First-principles data

| formula | space group | system | experimental value | functional | remark | result |
|---|---|---|---|---|---|---|
| monoclinic SnCrO$_2$F$_2$ | C2/c | - | - | r²SCAN | - | largest local spin magnetic moment μ$_{spin}$ 2.830 μ_B |
| orthorhombic Na$_2$NiAlF$_7$ | Imma | [100], [001] shear strain component = +3.6% | unstrained Na2NiAlF7 (phase not stated): ordered moment = 1.1 μB (for Ni, 4.2 K, neutron diffraction) | r²SCAN | - | largest local spin magnetic moment μ$_{spin}$ 1.723 μ_B |
| Gd3AlC | Pm-3m | +1% biaxial strain in the (001) plane, other dimensions held | - | r²SCAN | - | largest local spin magnetic moment μ$_{spin}$ 6.829 μ_B |
| monoclinic NaCuV$_2$O$_6$ | C2/c | - | - | r²SCAN | - | largest local spin magnetic moment μ$_{spin}$ 0.000 μ_B |
| calcite-type NiCO$_3$ | - | [11-20] axis strained by +2%, remaining dimensions unchanged | NiCO3 (R-3c): ordered moment = 1.9 μB (for Ni, at 4.5 K, by neutron diffraction, on a powder) | GGA-PBEsol | - | largest local spin magnetic moment μ$_{spin}$ 1.518 μ_B; strain-induced change in total energy 2.876 meV atom⁻¹; stress along the uniaxial loading direction (positive for tension) 5.760 GPa |
| monoclinic BaV$_2$O$_5$ | C2 | - | - | r²SCAN | - | largest local spin magnetic moment μ$_{spin}$ 0.960 μ_B |
| tetragonal La$_2$TiFeO$_6$ | P4/mmm | - | - | SCAN | doubtful | largest local spin magnetic moment μ$_{spin}$ 3.582 μ_B |
| tetragonal Ti$_4$NiAl$_{11}$ | P4mm | - | - | GGA-PBE | - | largest local spin magnetic moment μ$_{spin}$ 0.300 μ_B |
| rhombohedral K$_2$Fe$_3$ZrF$_{12}$ | R-3m | - | - | PBE+U | - | largest local spin magnetic moment μ$_{spin}$ 3.780 μ_B |
| orthorhombic Sc$_2$Co$_3$Ga$_9$ | Cmcm | - | - | GGA-PBE | - | largest local spin magnetic moment μ$_{spin}$ 0.000 μ_B |
| orthorhombic CsKCrF$_5$ | Cmcm | - | - | r²SCAN | - | largest local spin magnetic moment μ$_{spin}$ 2.840 μ_B |
| orthorhombic KLi$_2$CrO$_3$ | Pnma | - | - | PBE+U | - | largest local spin magnetic moment μ$_{spin}$ 3.030 μ_B |